Calculated properties

KMn₂O₄ [P2₁/m, monoclinic] was studied in r2SCAN+U, where its cell volume per atom equals 14 A^3/atom.
TlOs2O4(PO4) [I4/mmm] was studied in r2SCAN, where its net magnetization equals 0.0 μ_B/atom.
Within r2SCAN+rVV10, SrZnSb₂ [P4/nmm, tetragonal] is found to have a net magnetization of 0.0 μ_B/atom.
Measurements on V3Sb (Pm-3n) find a volume of 14.71 Å³/atom (diffraction). A15 V3Sb [Pm-3n] was studied in PBEsol, where its cell volume per atom equals 14 A^3/atom.
Na₃As [P6₃/mmc, hexagonal] was studied in r2SCAN with spin-orbit coupling, where its r2SCAN spin splitting at the valence band maximum equals 0.000 meV, its Rashba parameter at the VBM (r2SCAN) equals 0.00 eV Å, its conduction-band-edge spin splitting calculated with r²SCAN equals 0.000 meV, its r2SCAN Rashba coefficient αR at the CBM equals 0.00 eV Å and its r2SCAN VBM valley splitting equals 0.000 meV.
Within r2SCAN+rVV10, SrCaNCl [P21/m] is found to have an E_form of -1.8 eV per atom.
CuCr₂O₄(SO₄)₂ [P1̄, triclinic] was studied in r2SCAN, where its mass density equals 3.22 g cm⁻³, its energy above the convex hull of competing phases equals 30 meV per atom and its E_coh equals 4.50 eV per atom.
In experiments on Ag2S (monoclinic, P21/c), the band gap is 1.0 eV. Within TASK, Ag2S [Cmcm] is found to have a computed Eg of 1.7 eV.
CaB₂C₆ [F222, orthorhombic] was studied in r2SCAN, where its E_form equals -0.2 eV per atom.
Sc₃Ni₆SiB₂ [R3̄m, rhombohedral] was studied in r2SCAN, where its mass density equals 6.20 g cm⁻³, its E_coh equals 5.40 eV per atom and its total DOS at the Fermi energy equals 0.49 per eV per atom.
In the lab, Li4UO5 (I4/m) shows a formation enthalpy of -2639.4 kJ/mol (298.15 K, solution calorimetry). Within PBEsol, Li4UO5 [I4/m] is found to have an E_form of -2.6 eV per atom.
Within r2SCAN+U, NaCrB₂O₅ [P1̄, triclinic] is found to have a computed lowest direct bandgap of 2.79 eV.
Within DD-r2SCANH with spin-orbit coupling, RaBaHf₂O₆ [P4/mmm, tetragonal] is found to have a computed Eg of 6.0 eV.
Na₃Ni₁₀O₂₀ [P1̄, triclinic] was studied in r2SCAN+rVV10, where its G-modulus equals 37 GPa and its elastic modulus equals 93 GPa.
Within r2SCAN, HfPt8 [I4/mmm] is found to have a mass density of 20.51 g cm⁻³, an energy above the convex hull of competing phases of -34 meV per atom, an E_coh of 6.32 eV per atom and a total DOS at the Fermi energy of 0.93 per eV per atom.
Co₃Fe₃O₈ [C2/m, monoclinic] was studied in r2SCAN, where its ΔE = E(FM) − E(lowest order, noncollinear included) equals 251 meV per magnetic atom.